{"compound": "zinc mercury selenide (ZnHgSe2)", "space_group": "P-4m2, tetragonal", "method": "TM", "remark": "doubtful: the gap is so narrow that the bands may be crossed or inverted", "calculated Eg [eV]": 0.1}
{"compound": "K4Li2AlGaP4", "space_group": "I222, orthorhombic", "system": "under 6 GPa", "method": "PBE0", "calculated Eg [eV]": 3.4}
{"compound": "CO2", "space_group": "R-3c, rhombohedral", "method": "hybrid DFT (HSE06)", "calculated Eg [eV]": 8.5}
{"compound": "Ti4AuC2As", "space_group": "P-6m2, hexagonal", "system": "uniaxially strained by +1.5% along [11-20]", "method": "SOGGA11", "calculated Eg [eV]": 0.0}
{"compound": "Cu8AgAu intermetallic", "space_group": "P2/m, monoclinic", "system": "using the Pt8AgAu cell parameters", "method": "hybrid DFT (HSE06)", "calculated Eg [eV]": 0.0}
{"compound": "Zr4Rh4SbAs3", "space_group": "P-43m", "method": "PBEsol0", "calculated Eg [eV]": 2.2}
{"compound": "Ti2PdNi3Al2", "space_group": "P3m1", "method": "DFT (LDA)", "calculated Eg [eV]": 0.0}
{"compound": "Mg4La2AuAg intermetallic", "space_group": "Amm2, orthorhombic", "method": "hybrid DFT (HSE06)", "calculated Eg [eV]": 0.0}
{"compound": "InGa4PSb4", "space_group": "I-4, tetragonal", "system": "using the InAl4PSb4 cell parameters", "method": "evGW0@r2SCAN", "calculated Eg [eV]": 1.0}
{"compound": "lanthanum scandium oxide (LaScO3)", "space_group": "P3m1, trigonal", "experimental value": "LaScO3 (Pnma): band gap 6.0 eV (onset of optical conductivity)", "method": "DFT-PBEsol", "calculated Eg [eV]": 3.5}
{"compound": "Mo2Fe3Al", "space_group": "P4/mmm", "method": "DFT (r2SCAN)", "calculated Eg [eV]": 0.0}
{"compound": "TiMnFe4 intermetallic", "space_group": "F-43m, cubic", "system": "sheared by +1.12% between the [001] and [110] axes", "method": "DFT (r2SCAN)", "remark": "doubtful", "calculated Eg [eV]": 0.0}
{"compound": "indium molybdenum tungsten nitride (In2MoWN6)", "space_group": "R3, rhombohedral", "method": "DFT (r2SCAN)", "calculated Eg [eV]": 1.6}
{"compound": "GdOH", "space_group": "R-3m, rhombohedral", "method": "DD-r2SCANH", "remark": "doubtful: the k-points may have missed a band edge, or a crossing of bands", "calculated Eg [eV]": 4.3}
{"compound": "Zr4IrRhCo2 intermetallic", "space_group": "Amm2, orthorhombic", "method": "BEEF-vdW", "calculated Eg [eV]": 0.0}
{"compound": "Ca2IrO4", "space_group": "I4/mmm", "method": "HLE17", "calculated Eg [eV]": 0.0}
{"compound": "Sr2YBiO2Te3", "space_group": "Cm, monoclinic", "system": "under biaxial strain of -1.2% in the (001) plane", "method": "DFT-PBEsol", "calculated Eg [eV]": 1.6}
{"compound": "α-GeTe", "space_group": "R3m, rhombohedral", "system": "sheared by +3% between the [1-100] and [11-20] axes", "experimental value": "unstrained GeTe (R3m): optical gap 0.8 eV (crystalline, approximate absorption edge, probably Burstein-shifted above the true gap)", "method": "MS2", "calculated Eg [eV]": 0.2}
{"compound": "MnCo3Pt2Ni2 intermetallic", "space_group": "P-4m2, tetragonal", "method": "HSE12s", "calculated Eg [eV]": 0.0}
{"compound": "zirconium niobium chromium nitride (Zr2Nb3CrN6)", "space_group": "P3m1, trigonal", "system": "ISPIN = 1", "method": "DFT (LDA)", "calculated Eg [eV]": 0.0}
{"compound": "In4Al2N5P", "space_group": "P3m1", "method": "HSE12", "calculated Eg [eV]": 0.0}
{"compound": "aluminum tantalum niobium oxide (Al2TaNbO8)", "space_group": "Cm, monoclinic", "system": "(100) in-plane biaxial strain of -3%, no out-of-plane cell relaxation", "method": "HSE06@PBE", "calculated Eg [eV]": 5.9}
{"compound": "Sc4RhAg3 intermetallic", "space_group": "P4/mmm, tetragonal", "method": "rev-vdW-DF2", "calculated Eg [eV]": 0.0}
{"compound": "Bi2InS4I", "space_group": "C2/m, monoclinic", "system": "under biaxial strain of -1.5% in the (001) plane", "method": "hybrid DFT (HSE06)", "calculated Eg [eV]": 2.1}
{"compound": "Ca4CoSe5", "space_group": "R-3m", "method": "DFT (r2SCAN)", "calculated Eg [eV]": 1.1}
{"compound": "titanium niobium sulfide (TiNb3S8)", "space_group": "P-3m1, trigonal", "system": "under biaxial strain of -1% in the (0001) plane", "method": "rev-vdW-DF2", "calculated Eg [eV]": 0.0}
{"compound": "Zn4P6N12S", "space_group": "I-43m", "system": "-4.5% uniaxial strain along [111]", "method": "hybrid DFT (HSE06)", "calculated Eg [eV]": 5.8}
{"compound": "C10H8N2O2", "space_group": "P2_1/c, monoclinic", "method": "HSE06+D3(BJ)", "calculated Eg [eV]": 4.0}
{"compound": "C8H18N2Te4", "space_group": "C2/m, monoclinic", "system": "under biaxial strain of -1.5% in the (100) plane", "method": "rVV10", "calculated Eg [eV]": 0.5}
{"compound": "Rh6IrPt", "space_group": "P4/mmm", "method": "hybrid DFT (HSE06)", "calculated Eg [eV]": 0.0}
{"compound": "ZrTaNb intermetallic", "space_group": "P3m1, trigonal", "system": "under biaxial strain of -3.6% in the (0001) plane", "method": "TM", "calculated Eg [eV]": 0.0}
{"compound": "CoPd4In3 intermetallic", "space_group": "P2/m, monoclinic", "system": "under biaxial strain of -0.8% in the (001) plane", "method": "HSE12", "calculated Eg [eV]": 0.0}